r²SCAN+U run on BaCu3Pd4O12 [Im-3] finished: volume = 10.7 Å³/atom
DFT (r2SCAN) run on Sr2GaAl2 [C2/m] finished: volume = 29.2 Å³/atom
r²SCAN+rVV10 run on La4Ir2Se [R-3m] finished: volume = 29.9 Å³/atom
DFT (r2SCAN) run on KSn2(PO4)3 [R-3] finished: volume = 13.3 Å³/atom; vs experiment: volume 13.13 Å³/atom (296 K, diffraction)